Hf2TiSe4Te2 [C2/m]
functional: rVV10
remark: doubtful
density of electronic states g(E) within roughly 0.4 eV on either side of the Fermi level: 0.368 states/eV per atom

Sr$_2$Au$_3$Sn$_4$Ge [P$\bar{4}$m2]
functional: optB86b-vdW
density of electronic states g(E) within roughly 0.4 eV on either side of the Fermi level: 0.339 states/eV per atom

TaTi$_6$Nb$_5$Al$_{12}$ [I4mm]
functional: PET-OMAD-S (machine-learned potential)
B$_0$: 123 GPa

ordered Ta$_{0.25}$Nb$_{0.75}$W [Pmmm], $\mathrm{Mo_{W}}$ (next to 8 Nb), 25% Mo doping
functional: rMS-RPBEl
density of electronic states g(E) within roughly 0.4 eV on either side of the Fermi level: 0.722 states/eV per atom

Cr$_2$AlC (chromium aluminum carbide) [R$\bar{3}$m], (11$\bar{2}$0) slab, 4.2 Å thick film
functional: HSE12s
calculated E$_{gap}$: 0.0 eV
expt.: bulk Cr2AlC (P63/mmc): band gap 0 eV (a metal, no gap)

La$_3$GaO [P4/mmm], $\mathrm{H_{i}}^{0}$, relative to the pure elements, supercell of 25 atoms
functional: r2SCAN
ΔE$_f$: -0.6 eV

Mg$_3$Cd$_3$S$_4$Te$_2$ [Cm], $\mathrm{Zn_{Mg}}$ (site 1 of 3), 1 in every 9 substituted
functional: HSE06
calculated largest energy gap near the Fermi level: 1.589 eV
calculated energy gap between occupied and unoccupied states: 1.589 eV

Hf$_2$Ti$_3$CN$_4$ [I4mm], (1 1 0) slab, 6.5 Å thick film
functional: rMS-RPBEl
remark: doubtful: it includes the strain energy of another functional's geometry
surface energy γ: 1.3 J/m²

La2Co2GeSi [P4mm]
functional: PBEsol
elastic tensor component C$_{13}$: 42.85 GPa
elastic tensor component C$_{33}$: 67.94 GPa
elastic tensor component C$_{44}$: 23.05 GPa
max. atomic spin moment m$_s$: 0.364 μB
isotropic Poisson ratio (VRH): 0.277
polycrystalline longitudinal elastic wave velocity v$_l$: 3.875 km/s

BaIn2Ga2 [I4/mmm]
functional: OFR2
density of electronic states g(E) within roughly 0.2 eV on either side of the Fermi level: 0.237 states/eV per atom

CsMgI3 [P63/mmc], (10-10) surface, 14.1 Å film
functional: PET-OMAD-S (machine-learned potential)
surface energy γ: 0.0 J/m²

Ba3Fe2AlO9 [P-3m1], Ca substituting for Ba (site 2 of 2), 1 in 9
functional: r2SCAN+rVV10
density of electronic states g(E) within roughly 0.4 eV on either side of the Fermi level: 0.207 states/eV per atom
spin polarization ratio near the Fermi energy: 21.34 %
net magnetic moment of the simulation cell (spin only): 21.07 μB
max. atomic spin moment m$_s$: 3.667 μB